First-principles data

We ran HSE06+D3(BJ) on beta-GaSe and found that its calculated minimum direct energy gap is 1.873 eV. In the lab, it shows a smallest direct gap of 1.97 eV (powder, diffuse reflectance).

We ran HSE on CsTlIn2I4 [P2/m] and found that its calculated minimum direct energy gap is 2.755 eV.